First-principles data

double perovskite InAgCs₂F₆, +3% uniaxial strain parallel to [001]
functional: HSE06@PBE
calculated smallest direct gap: 3.941 eV

Sn₃S₂Te (space group I4/mmm), constrained to the Pb₃S₂Te lattice
functional: r2SCAN+rVV10
calculated band gap: 0.00 eV

MnHgSSe (space group R3m)
functional: DFT-LDA
net magnetic moment μ: 0.62 μ_B/atom

ZnMg₄O₅ (space group R3̄m)
functional: DFT (PBE)
electron effective mass: 0.36 mₑ

NbWMo2Se8 (space group P-6m2), +0.75% uniaxial strain along [1-100]
functional: DFT-LDA
calculated band gap: 0.00 eV

berlinite (AlPO4) (space group P3121)
functional: DFT (PBEsol)
remark: doubtful
hole conductivity effective mass (directional harmonic mean): 3.711 mₑ

Cs₂BrI (space group P4/mmm), -1.5% (001) biaxial strain, out-of-plane dimension fixed
functional: DFT (PBE)
average nearest-neighbor distance: 3.848 Å
minimum first-shell coordination distance d_min of Br: 3.815 Å
maximum first-shell bond length around bromine: 3.815 Å

Al₃PAs₂ (space group P3m1)
functional: DFT (PBE)
formation energy from the elements: -0.53 eV atom⁻¹

In₄P₂AsSb (space group P4̄m2), at 4 GPa
functional: DFT (PBE)
volume per atom: 27.4 Å^3/atom

YLuO3 (space group P3m1), +3% biaxial strain in the (0001) plane
functional: CHGNet 0.3.0 (machine-learned potential)
E_strained − E_unstrained: 16.87 meV per atom
mean biaxial stress (tension positive): 6.639 GPa

AsSbSeTe₂ (space group Imm2)
functional: DFT (PBEsol)
mean density of states in a window of roughly ±0.2 eV centred on EF: 0.576 states/eV per atom

NbTiO₄ (space group I4̄m2)
functional: DFT (PBE)
volume per atom: 12.6 Å^3/atom

half-Heusler SnPtZr
functional: DFT (PBEsol)
Hill-averaged Poisson ratio: 0.299
polycrystalline P-wave velocity: 4.770 km/s
polycrystalline shear wave velocity: 2.555 km/s
ΘD (elastic): 306.9 K

SnHfSr₂O₆ (space group I4/m)
functional: DFT (PBEsol)
electron effective mass: 0.38 mₑ

alpha-CsCl, -0.5% (111) biaxial strain
functional: SevenNet-0 (machine-learned potential)
volume per atom: 37.2 Å^3/atom
lab value: unstrained CsCl (Pm-3m): volume = 34.84 Å³/atom (diffraction)

hexagonal WC (space group P-6m2), -1% biaxial strain in the (0001) plane
functional: DFT (PBE)
minimum optical phonon frequency ω_min at the Γ point (imaginary modes negative): 574.9 1/cm

hcp Cd (space group P63/mmc)
functional: PET-OMAD-S (machine-learned potential)
remark: without LO-TO splitting
highest-frequency Γ mode without LO–TO splitting: 102 1/cm

delafossite CuAlO2 (space group R-3m), +2.4% biaxial strain in the (0001) plane
functional: GW (G₀W₀@PBE)
calculated smallest direct gap: 3.883 eV

cubic FeVSb
functional: GW (G₀W₀@PBE)
calculated band gap: 0.46 eV

Mg2LiNi3In2 (space group P-4m2)
functional: DFT (PBE)
formation energy from the elements: -0.22 eV atom⁻¹

TiCr₂S₄ (space group C2/m), +1% uniaxial strain parallel to [001]
functional: DFT (PBEsol)
maximum first-shell bond length around sulfur: 2.455 Å
average strain perpendicular to the loading direction: -0.252 %

WCdMg₂Te₆ (space group Imm2)
functional: DFT (PBE)
remark: doubtful: it includes the strain energy of another functional's geometry
formation energy from the elements: -0.08 eV atom⁻¹

ZnSiN₂ (space group P3m1), +3.6% (0001) biaxial strain
functional: PET-OMAD-S (machine-learned potential)
E_strained − E_unstrained: 34.13 meV per atom
mean biaxial stress (tension positive): 13.21 GPa

Mn₂In₂N₃Cl₃ (space group P6̄m2), constrained to the Y₂Mn₂N₃Cl₃ lattice
functional: DFT-LDA
net magnetic moment μ: 0.69 μ_B/atom

HfSi₃O₈ (space group P2/m), constrained to the GeSi₃O₈ lattice
functional: rev-vdW-DF2
electron effective mass: 0.85 mₑ

AlInN₂ (space group P3m1), +2.25% uniaxial strain parallel to [11̄00]
functional: PET-OMat-S (machine-learned potential)
volume per atom: 13.4 Å^3/atom

CdZnSc4O8 (space group F-43m), +1.5% shear strain between [110] and [001]
functional: r2SCAN meta-GGA
electron effective mass: 0.41 mₑ

AlIn₅P₃As₃ (space group P3m1)
functional: DFT (PBEsol)
bulk modulus: 64 GPa

AlIn₅P₆ (space group P4̄m2)
functional: SCAN
hole conductivity effective mass (directional harmonic mean): 0.209 mₑ

rocksalt PdH, +1.6% (001) biaxial strain, out-of-plane dimension fixed
functional: DFT (PBEsol)
calculated band gap: 0.00 eV
lab value: unstrained PdH (Fm-3m): band gap = 0 eV (a metal, no gap)

NaCuO (space group I4/mmm), -4.5% biaxial strain in the (100) plane
functional: PBEsol+U
remark: doubtful
hole conductivity effective mass (directional harmonic mean): 1.249 mₑ

TaNbSb2 (space group Pc)
functional: SevenNet-0+D3(BJ) (machine-learned potential)
formation energy from the elements: -0.06 eV atom⁻¹